First-principles data

Compound, Symmetry, Case, Method, Remark, Result, observed
NiCdSb₃, I4mm, -, rVV10, -, V/N 26 A^3/atom, -
ZnGeO₃, C2/c, +3.6% axial strain in the [001] direction, PBE+D3(BJ), -, computed minimum direct energy gap 2.212 eV, -
MgTiO₃, R3m, -, vdW-DF-cx, doubtful: it includes the strain energy of another functional's geometry, E_form -2.9 eV atom⁻¹, "MgTiO3 (R-3): formation enthalpy -1570 kJ/mol, or -3.26 eV/atom (298 K, Kubaschewski's thermochemical tables)"
SnSi7C8, Pm, -0.75% biaxial strain in the (001) plane, DFT-PBE, -, V/N 11 A^3/atom, -